In1 O4 P1 in F-43m; SevenNet-0 (machine-learned potential); B0 86 GPa; vs measured: In1 O4 P1 (Cmcm): bulk modulus 97 GPa (powder, synchrotron XRD in a diamond anvil cell)
Al1 Ba2 Ga3 Te8 in P-42m; HISS; B0 24 GPa
F1 Lu2 N1 Se1 in C2/m; PET-MAD-S 1.6 (machine-learned potential); B0 79 GPa
P2 Ru2 Sc1 in I4/mmm; MACE-MPA-0 (machine-learned potential); B0 168 GPa
ZrAlC2 in P4/mmm; PBEsol; B0 199 GPa
MgHgZn2Se4 in I-42m; PBEsol; B0 56 GPa
Cu1 Ga3 Ni2 in P-3m1; PET-OMat-S (machine-learned potential); B0 133 GPa
B2 CoGa in Pm-3m, at 6 gigapascals; PET-OMAD-S (machine-learned potential); B0 210 GPa
C2 Pb1 Si5 in Amm2; HSE06; B0 104 GPa
B3 N2 P1 in I-4m2; GAM; B0 253 GPa
NiP2 in P21/c; r2SCAN; B0 131 GPa
Ca1 O8 Zn7 in P3m1; rigid-ion Morse (force field); B0 133 GPa
In4 S1 Se1 Sn2 in I-4; PBEsol; B0 41 GPa
Ge1 Mn4 Sn3 Sr4 in I4mm; r2SCAN (remark: not the ground state; doubtful); B0 42 GPa
Ca1 Ir2 La1 in Fm-3m; SevenNet-0 (machine-learned potential) (remark: doubtful: the cell is unstable against strain in DFT); B0 95 GPa
YSc5Se3S3 in Cm; PBEsol; B0 98 GPa
Al1 Sb2 Tl1 in I-42d; LDA; B0 47 GPa
Ac1 La1 S1 Se3 Tl2 in Pm; PBEsol; B0 38 GPa
Cu2 Ge2 La1 Y1 in P-3m1; PET-MAD-S 1.6 (machine-learned potential); B0 80 GPa
Rh3 Ti2 W1 in P4/mmm; PBEsol; B0 243 GPa
MnCo5Sb in P4/mmm; PBEsol; B0 192 GPa
At4 Cs1 Fr3 in Im-3m; PBEsol; B0 12 GPa
Cd1 Hg4 S1 Se4 in Imm2; PET-OMAD-S (machine-learned potential); B0 51 GPa
ScZrRuCu in P4mm; MACE-MPA-0 (machine-learned potential); B0 115 GPa
Si6 Ti2 Zr1 in C222; PBEsol; B0 148 GPa
Hg2 S3 Se1 Zn2 in C2; Stillinger-Weber (force field); B0 72 GPa
K2La2SSe3 in P3m1; SevenNet-0+D3(BJ) (machine-learned potential); B0 37 GPa
ordered Ta0.5Nb0.5C in P-6m2; HSE06; B0 267 GPa
ordered Hf0.5Ti0.5Mo3 in Cmmm; PBEsol; B0 230 GPa
F1 H5 K2 Mg1 Zn1 in I4mm; PBEsol; B0 40 GPa
Br2 Cl2 In2 Se1 in Fmmm; MACE-MPA-0 (machine-learned potential); B0 15 GPa
Au3 Te4 V1 in P-43m; PBEsol; B0 27 GPa